orthorhombic niobium tantalum vanadium germanide Nb2TaVGe2 (Immm); TPSS; DOS within ~0.2 eV of E_F 0.609 states/eV per atom
C40 TaSi2 (P6422); DFT-PBEsol; DOS within ~0.2 eV of E_F 0.369 states/eV per atom; Hill shear modulus 150.9 GPa; Young's modulus (Voigt–Reuss–Hill average) 360.7 GPa; elastic stiffness c11 382.3 GPa; elastic stiffness c12 83.00 GPa; elastic stiffness c13 92.35 GPa [experiment: shear modulus 151 GPa (295 K, resonant ultrasound spectroscopy), Young's modulus 337 GPa (293 K), C11 375.3 GPa (resonant ultrasound spectroscopy), C12 78.4 GPa (resonant ultrasound spectroscopy), C13 90.1 GPa (resonant ultrasound spectroscopy)]
BaCuTeO6 (P312); PBEsol+SOC; DOS within ~0.2 eV of E_F 0.556 states/eV per atom
tetragonal TiNi2Zn3 intermetallic (P4/mmm); hybrid DFT (HSE06); DOS within ~0.2 eV of E_F 0.499 states/eV per atom
cubic ruthenium platinum phosphide RuPtP (F-43m), -1% biaxial strain in the (110) plane; LAK; DOS within ~0.2 eV of E_F 0.316 states/eV per atom; mean Fermi speed 9.149 10⁵ m/s
Zr2C3 (Cmcm); r2SCAN+rVV10; DOS within ~0.2 eV of E_F 0.158 states/eV per atom
monoclinic Hf2TaW6 intermetallic (C2/m); HSE12; DOS within ~0.2 eV of E_F 0.582 states/eV per atom
tetragonal RhCo2Ru2Al5 intermetallic (P4/mmm); DFT-PBEsol (remark: doubtful); DOS within ~0.2 eV of E_F 0.489 states/eV per atom
TaCo (Pnma); BEEF-vdW; DOS within ~0.2 eV of E_F 0.717 states/eV per atom
trigonal In2AgAu3Sn3 intermetallic (P3m1); r2SCAN+rVV10 (remark: doubtful); DOS within ~0.2 eV of E_F 0.279 states/eV per atom
tetragonal Mg5NiIn intermetallic (P4/mmm); WC; DOS within ~0.2 eV of E_F 0.396 states/eV per atom
Hf2Pd3Ag (P4mm); LAK; DOS within ~0.2 eV of E_F 0.320 states/eV per atom